Calculated properties

PET-OMAD-S+D3(BJ) (machine-learned potential) gives demicheleite-(I) (bismuth thioiodide) (-1.5% uniaxial strain along [100]) a volume of 27.0 Å³/atom. In the lab, unstrained BiSI (Pnma) shows a volume of 29.62 Å³/atom (diffraction).

SCAN predicts that RuIr (space group #166) has a density of states within about 0.2 eV of the Fermi level of 0.826 states/eV per atom and a mean Fermi velocity of 7.394 10⁵ m/s.

GGA-PBE predicts that L10 PdFe (space group #123) has a net moment of 1.61 μB/atom. In experiments on PdFe (disordered fcc, Fm-3m), the saturation moment per atom is 1.5 μB (298 K, atomically disordered).

PET-MAD-S 1.6 (machine-learned potential) predicts that ScGaAl<sub>2</sub>N<sub>4</sub> (space group #8) (-3% uniaxial strain along [010]) has a volume of 11.5 Å³/atom.